Y₅Mg intermetallic (Cm) / DFT-r2SCAN / per-atom electron population of the occupied Y(4d) states: 2.1 / band center ε_4d − E_F of occupied Y states: -0.97 eV
SbOBr (C2/m) / r2SCAN+rVV10 shifted to the HSE06 gap / direct absorption edge (α = 1 μm⁻¹): 3.02 eV / computed excess of the optical onset over the energy gap: 0.01 eV / direct absorption edge (α = 10 μm⁻¹): 3.78 eV / linear absorption coefficient (direct transitions, 589 nm): 0.00 per μm / η_max of an ideal 0.5 μm thick solar cell (direct transitions only): 4.2 %
LaScAl (P4/nmm) / DFT-r2SCAN / per-atom electron population of the occupied La(5d) states: 2.3 / band center ε_5d − E_F of occupied La states: -1.21 eV / per-atom electron population of the occupied La(4f) states: 0.1 / band center ε_4f − E_F of occupied La states: -0.86 eV / per-atom electron population of the occupied Sc(3d) states: 1.8 / band center ε_3d − E_F of occupied Sc states: -1.30 eV
CsRb₂PuCl₈ (cesium rubidium plutonium chloride) (P2/m) / DFT-HSE06 / computed energy gap: 2.29 eV
C₁₂H₁₄N₄ (P-1) / r2SCAN+rVV10 / volume per atom: 7.8 Å^3/atom; vs experiment: volume 8.25 Å³/atom (100 K, diffraction)
Ca₆PtAg intermetallic (Amm2) / DFT-r2SCAN / ρλ product along the least favorable axis: 25.8 ×10⁻¹⁶ Ω m²
CrB-type YbSi / DFT-r2SCAN / Yb 5d PDOS at E_F (states/eV/Yb atom): 0.59 / Yb 4f PDOS at E_F (states/eV/Yb atom): 1.13 / Si 3p PDOS at E_F (states/eV/Si atom): 0.20
Fe₂Rh₅Zn intermetallic (I4/mmm) / DFT-r2SCAN / shear modulus G: 85.2 GPa / tensile modulus: 226 GPa / Poisson's ratio ν: 0.33 / mass density: 10.7 g/cc / bulk modulus of elasticity: 217 GPa / universal anisotropy index A^U: 0.85
Ac₄PdO₇ (actinium palladium oxide) (C2/m) / DFT-r2SCAN / b-axis electron effective mass: 0.19 m0 / electron effective mass in a direction tilted 6 degrees from the a axis: 1.1 m0 / effective electron mass at 6° to the ab-plane normal: 13 m0
Li₃Mg₂IrO₆ (lithium magnesium iridium oxide) (C2/m) / r2SCAN shifted to the HSE06 gap / static refractive index n(0): 2.63 / optical permittivity ε_opt: 6.93 / optical anisotropy Δn in the long-wavelength limit: 0.978 / birefringence at 589 nm: 2.661 / direct absorption edge (α = 1 μm⁻¹): 1.60 eV / computed excess of the optical onset over the energy gap: 0.03 eV
CH₂N₄ (P1) / r2SCAN+rVV10 shifted to the HSE06 gap / static refractive index n(0): 1.67 / optical permittivity ε_opt: 2.78 / index of refraction at 589 nm: 1.69 / optical anisotropy Δn in the long-wavelength limit: 0.361 / birefringence at 589 nm: 0.377 / Abbe coefficient: 48
Co₄Ni₄Pt intermetallic (I4/mmm) / DFT-r2SCAN / nearest-neighbour spacing d(Co–Co): 2.38 Å / nearest-neighbour spacing d(Ni–Ni): 2.43 Å / Ni–Pt nearest-neighbor distance: 2.56 Å